Simulation summary

Q: What does HSE give for rhombohedral CuO2Sc (-2.4% uniaxial strain along [1-100], other dimensions held)?
A: The calculated lowest direct bandgap is 3.612 eV.
When unstrained CuO2Sc (3-layer polytype, R-3m) is measured, the optical gap is 3.88 eV (powder, UV-vis absorption spectra).

Q: What does optB88-vdW give for AsScSeZn [#160]?
A: The calculated lowest direct bandgap is 1.648 eV.

Task: estimate the HSE result for FrLiHgS2 [I-4m2] (+0.75% shear strain between [110] and [001]).
Answer: calculated lowest direct bandgap 2.062 eV

Q: What does HSE give for zinc indium selenide [#111]?
A: The calculated lowest direct bandgap is 1.845 eV and the hole effective mass mh* harmonically averaged over directions is 0.356 m_e.
Experimentally, ZnIn2Se4 (phase not stated) has a smallest direct gap of 2.0 eV.

Task: estimate the SCAN+rVV10 result for BaFScSi [#129] (+1.5% biaxial strain in the (100) plane, other dimensions held).
Answer: calculated lowest direct bandgap 0.878 eV

Task: estimate the HSE result for ordered Hf0.5Zr0.25Ti0.25O2 [#121].
Answer: calculated lowest direct bandgap 5.286 eV

Q: What does WC give for Sr4Sb2O [I4mm] (+1% uniaxial strain along [001])?
A: The calculated lowest direct bandgap is 1.009 eV.

Task: estimate the LDA result for beta-InSe [P63/mmc] (+1% uniaxial strain along [11-20]).
Answer: calculated lowest direct bandgap 0.147 eV
Measurements on unstrained InSe (P63/mmc) find a band gap of 1.34 eV (single crystal, 17 K, optical absorption edge).

Q: What does PBE0 give for CsSeTeY [#160] (on the lattice of CsAcSeTe)?
A: The calculated lowest direct bandgap is 3.548 eV.

Task: estimate the LDA result for O4SbSc [#65] (+1.6% uniaxial strain along [010], other dimensions held).
Answer: calculated lowest direct bandgap 1.549 eV

Task: estimate the B3PW91 result for PbSiN2 [I-42d] (on the lattice of CaSiN2).
Answer: calculated lowest direct bandgap 2.004 eV

Task: estimate the r²SCAN result for Ag2CaSe4Sn [#82].
Answer: calculated lowest direct bandgap 0.994 eV